{"compound": "HfSn2S4Se2", "space_group": "C2/m, No. 12", "method": "rVV10", "average volume per atom [Å³/atom]": 24.8}
{"compound": "Al3InAs2P2", "space_group": "P3m1, No. 156", "method": "DFT-PBEsol", "average volume per atom [Å³/atom]": 22.9}
{"compound": "PtLaO4", "space_group": "P-1, No. 2", "method": "PET-OMat-S (machine-learned potential)", "average volume per atom [Å³/atom]": 14.8}
{"compound": "Be2Mg2CsAs3", "space_group": "Pmmm, No. 47", "method": "DFT-PBEsol", "average volume per atom [Å³/atom]": 22.6}
{"compound": "ZrTiTe4", "space_group": "P2/m", "system": "+1% uniaxial strain along [001]", "method": "DFT (LDA)", "average volume per atom [Å³/atom]": 26.9}
{"compound": "TaPt6Pb", "space_group": "Amm2", "method": "PET-OMat-S (machine-learned potential)", "average volume per atom [Å³/atom]": 16.9}
{"compound": "MoLiNa2O3F3", "space_group": "R3, No. 146", "method": "PET-OMat-S (machine-learned potential)", "average volume per atom [Å³/atom]": 12.9}
{"compound": "Ni9YLa2", "space_group": "R-3m, No. 166", "method": "PET-OMat-S (machine-learned potential)", "average volume per atom [Å³/atom]": 14.9}
{"compound": "cubic ScPb2TaO6", "space_group": "Fm-3m", "method": "DFT (r2SCAN)", "average volume per atom [Å³/atom]": 13.5}
{"compound": "SnGaFe4Os2", "space_group": "Amm2, No. 38", "system": "-1.2% equibiaxial strain in (010)", "method": "DFT-PBEsol", "average volume per atom [Å³/atom]": 13.2}
{"compound": "Cd2CaK2Te4", "space_group": "C2/m, No. 12", "method": "hybrid DFT (HSE06)", "average volume per atom [Å³/atom]": 35.6}
{"compound": "GaW2Ta", "space_group": "Ama2, No. 40", "method": "DFT-PBEsol", "average volume per atom [Å³/atom]": 15.7}
{"compound": "Ta5Os", "space_group": "P4/mmm", "method": "r2SCAN-L", "average volume per atom [Å³/atom]": 17.4}
{"compound": "ZnCaSr4", "space_group": "P4/mmm, No. 123", "method": "r2SCAN+SOC", "average volume per atom [Å³/atom]": 44.5}
{"compound": "L12 Rh3Ta", "space_group": "Pm-3m, No. 221", "experiment": "volume = 14.38 Å³/atom (diffraction)", "method": "mBEEF", "average volume per atom [Å³/atom]": 14.1}
{"compound": "Ta2GaAlO8", "space_group": "Cm, No. 8", "method": "DFT (r2SCAN)", "average volume per atom [Å³/atom]": 12.2}